Computed values

According to PBEsol, Ti4SiCN [Cmc2_1] has a heat of formation of -1.18 eV/atom. At the SCAN+rVV10 level, the (100) surface of Ta2Ru5As [Pbam] (13.5 Å film) shows a workfunction of 4.32 eV. According to PBEsol, the MoNb4(110) surface [I4/m] (10.3 Å thin film) has a workfunction of 3.78 eV. According to TM, SnPd2Pt2 [C2/m] (remark: doubtful: it includes the strain energy of another functional's geometry) has a heat of formation of -0.40 eV/atom. According to LDA, Bi at the Sn position (Bi_Sn) in Sn3LaBa4O12 [Im-3m] (1/6 substitution) has a N(E) within ~0.4 eV of E_F of 0.503 states/eV per atom. According to LDA, a neutral Zr vacancy (site 3 of 3) in Zr5TiZn6 [Cmmm] (36-atom cell) has a N(E) within ~0.4 eV of E_F of 0.773 states/eV per atom. When undoped CdSe (P63mc) is measured, the band gap is 1.73 eV (bulk). At the DD-RSH-CAM level, Pd substituting for Cd in wurtzite CdSe [P63mc] (1 in 18) (remark: doubtful) shows a calculated widest gap in the density of states around E_F of 1.399 eV and a calculated occupied-unoccupied gap of 1.399 eV. At the LDA level, a neutral Sn-on-Se antisite (3-fold site) in Cr4SnSe8 [F-43m] (26-atom cell, from the pure elements) (remark: doubtful: it includes the strain energy of another functional's geometry) shows a formation energy E_f of 2.08 eV. According to r²SCAN+rVV10, a neutral vacancy on the Hg sublattice (V_Hg) in HgSb2 [P-3m1] (in the antimony-rich limit, using a cell of 27 atoms) (remark: doubtful: it includes the strain energy of another functional's geometry) has a formation energy E_f of 0.43 eV. According to PBEsol, Zn2Mg2BaGe2 [R-3m] has a N(E) within ~0.4 eV of E_F of 0.259 states/eV per atom. According to rev-vdW-DF2, Nb6Si3S3TeSe2 [P31m] has an atomic volume of 20.1 A^3/atom. According to HSE06+D3, ScLa3H4I8 [Imm2] has a calculated band gap E_g of 3.41 eV. At the HSE06 level, W4V8Zr4C7N [Fmm2] (remark: doubtful: it includes the strain energy of another functional's geometry) shows a heat of formation of -0.45 eV/atom. At the PBEsol level, Co4IrTi [F-43m] shows a N(E) within ~0.4 eV of E_F of 1.254 states/eV per atom, an electron spin polarization in an energy window around E_F of -51.61 %, a Voigt–Reuss–Hill shear modulus of 106.2 GPa, a Young's modulus (Voigt–Reuss–Hill average) of 278.3 GPa, an elastic stiffness coefficient c11 of 373.9 GPa and an elastic stiffness coefficient c12 of 180.1 GPa. At the HSE06 level, Ti2GeO6 [C2/c] shows a calculated band gap E_g of 5.57 eV. According to r²SCAN+SOC, the Y6CSe5(010) surface [C2/m] (17.8 Å thin film) has a N(E) within ~0.2 eV of E_F of 0.537 states/eV per atom. At the PBEsol level, Sb substituting for S in AgCNS [C2/c] (1 in 8) shows a total spin moment per cell of 1 μB and a largest on-site spin moment of 0.102 μB. According to LDA, Se at the Br position (Se_Br) (next to 3 Mn) in FeMnBr4 [R-3m] (1/16 substitution) (remark: doubtful: it includes the strain energy of another functional's geometry) has a ΔE_sub of 1.42 eV. At the r²SCAN level, In at the Al position (In_Al) in AlAgYLa [P4mm] (1/8 substitution) shows a ΔE_sub of -0.34 eV. At the r²SCAN+D3(BJ)-ATM level, the VTi3C2N2(010) surface [Cm] (4.5 Å thin film) (remark: doubtful: it includes the strain energy of another functional's geometry) shows a surface energy σ of 3.61 J/m^2. At the HSE06 level, the BiSn3Au3(0001) surface [R-3] (12.1 Å thin film) shows a N(E) within ~0.2 eV of E_F of 0.512 states/eV per atom. At the r²SCAN level, a neutral Ca antisite on the Zr site (Ca_Zr) in Cu2ZrCa [P4/mmm] (relative to the pure elements, supercell of 32 atoms) shows a formation energy E_f of 0.30 eV. At the PBEsol level, Pb at the Ga position (Pb_Ga) in D03 GaFe3 (1/8 substitution) (remark: doubtful) shows a total spin moment per cell of 47.05 μB. Experiment gives AlYO3 (Pnma) a longitudinal speed of sound of 8.13 km/s (at room temperature, from the elastic moduli and density) and a transverse speed of sound of 4.57 km/s (perovskite structure, polycrystal). At the r²SCAN level, YAP (AlYO3) shows a Voigt–Reuss–Hill shear modulus of 125.4 GPa, a Young's modulus (Voigt–Reuss–Hill average) of 313.6 GPa, a VRH Poisson's ratio of 0.251, an aggregate compressional wave velocity V_P of 8.394 km/s, a polycrystalline transverse sound velocity of 4.842 km/s and a θ_D from the mean sound velocity of 738.5 K.